Calculated properties

DFT (LDA) run on Hf4CN3 in Pm-3m finished: calculated energy gap = 0.0 eV
DFT-HSE06 run on B1 CaS, +2.4% biaxial strain in the (111) plane finished: calculated energy gap = 3.4 eV [expt.: unstrained CaS (NaCl structure, Fm-3m): band gap 4.43 eV (2 K, indirect, X-Gamma)]
HSE06@PBE run on MgZnTe2 in R3m, -0.5% uniaxial strain along [11-20] finished: calculated energy gap = 2.2 eV
HSE06@PBE run on alpha-WO3 in P4/ncc finished: calculated energy gap = 2.6 eV [expt.: WO3 (P21/c): band gap 2.8 eV (approximate)]
r2SCAN+rVV10 run on cubic SnTiO3 in Pm-3m finished: calculated energy gap = 1.2 eV [expt.: SnTiO3 (R-3): band gap 1.82 eV (powder, diffuse reflectance)]
DFT-PBEsol run on HfSc3 intermetallic in P-6m2 finished: calculated energy gap = 0.0 eV
HSE06@PBE run on Sn3S5Se in P3m1 finished: calculated energy gap = 1.5 eV
LDA (VWN) run on MgZnSe2 in P3m1, +1.6% biaxial strain in the (0001) plane, other dimensions held finished: calculated energy gap = 1.3 eV
HSE06@PBE run on MgSiN2 in R3m finished: calculated energy gap = 2.8 eV [expt.: MgSiN2 (Pna21): band gap 5.6 eV (X-ray emission and absorption)]
vdW-DF-cx run on RuIrSi4 (ruthenium iridium silicide) in R-3m, on the lattice of RuCoSi4 finished: calculated energy gap = 0.0 eV
DFT (LDA) run on W5Mo2N7 (tungsten molybdenum nitride) in P-6m2, +3% shear strain between [0001] and [11-20] finished: calculated energy gap = 0.0 eV
DFT-HSE06 run on AlBNAs in P3m1 finished: calculated energy gap = 1.2 eV
DFT-HSE06 run on alpha-GeSe finished: calculated energy gap = 1.2 eV [expt.: band gap 1.16 eV (orthorhombic)]
GLLB-SC run on TiO2 in R32 finished: calculated energy gap = 5.9 eV [expt.: TiO2 (anatase, I41/amd): band gap 3.2 eV]
DFT-PBEsol run on Mn4Pd2AlBi in Cm (remark: not the ground state) finished: calculated energy gap = 0.0 eV
GLLB-SC run on spinel Mg2SiO4 finished: calculated energy gap = 8.7 eV [expt.: Mg2SiO4 (forsterite, olivine, Pnma): band gap 8.8 eV (approximate)]
HSE06@PBE run on LiBGeO4 in I-4 finished: calculated energy gap = 6.4 eV
rSCAN run on ordered AlP0.5As0.5 in R3m, +1% biaxial strain in the (0001) plane finished: calculated energy gap = 1.8 eV
DFT-PBE run on FeB-type HfSi in Pnma, -0.5% uniaxial strain along [100] finished: calculated energy gap = 0.0 eV
PBE+D3(BJ) run on GaB4P5 in Cm finished: calculated energy gap = 0.6 eV
DFT (LDA) run on W3SnSe5Te3 in Pm finished: calculated energy gap = 0.0 eV
GW (G0W0@PBE) run on AlGaPAs in Pmc21, at 2 GPa (remark: doubtful: the k-points may have missed a band edge, or a crossing of bands) finished: calculated energy gap = 1.8 eV
DFT-PBE run on Rh6GeSi in P4/mmm finished: calculated energy gap = 0.0 eV
DFT (LDA) run on GaAl3B2N6 in P3m1 finished: calculated energy gap = 3.7 eV